With PET-OMat-S (machine-learned potential), we obtain for D019 Ni3Sn (under an applied pressure of 4 GPa) a volume of 13 Å³/atom. When Ni3Sn (P63/mmc) at ambient pressure is measured, the volume is 12.89 Å³/atom (diffraction).
With r²SCAN, we obtain for Ir3Ge4 in R-3m a density of states within about 0.2 eV of the Fermi level of 0.315 states/eV per atom.
Calculations on InSb3S2Te4 in Pm (+1% isotropic strain within the (001) plane) with r²SCAN50 yield a computed smallest direct gap of 2.504 eV.
Calculations on CuTl5 in P4/mmm with SevenNet-0 (machine-learned potential) yield a bulk modulus of 30 GPa.
With PBEsol+D3(BJ), we obtain for AuAg2Sn4 in C2/m (remark: doubtful: it includes the strain energy of another functional's geometry) a formation energy of -0.1 eV/atom.
With vdW-DF2, we obtain for Sc5PdGa4 in P4/mmm a formation energy of -0.6 eV/atom.
With HSEsol, we obtain for Fe2SiGe in P21 a magnetic moment of 1.0 μB/atom. Measurements on FeSi0.5Ge0.5 (alloy, P213) find a saturation moment per atom of 0.1 μB (polycrystal, spontaneous moment).
Calculations on Cs3KRb2O6 in Imm2 (+1.2% isotropic strain within the (001) plane) with vdW-DF-C09 yield a computed smallest direct gap of 1.690 eV.